DFT results

formula & space group & system & theory & remark & highest phonon wavenumber at q = 0 (without LO–TO splitting) [cm⁻¹] & lab value \\
\hline
CuSrAsF & P4/nmm & applied [100]–[001] shear of +1.12% & DFT-PBEsol & without LO-TO splitting & 289 & - \\
Ga5InB2Sb8 & R3m & ε_[11-20] = -2%, uniaxial & MACE-MPA-0+D3(BJ) (machine-learned potential) & without LO-TO splitting & 486 & - \\
Pd2Ta & Immm & - & SevenNet-l3i5 (machine-learned potential) & without LO-TO splitting & 198 & - \\
β-V2O5 & P21/m & +2.4% biaxial strain in the (001) plane & PET-OMAD-S+D3(BJ) (machine-learned potential) & without LO-TO splitting & 1072 & unstrained V2O5 (P21/m): highest zone-centre phonon 1017 cm⁻¹ (powder, Raman spectroscopy) \\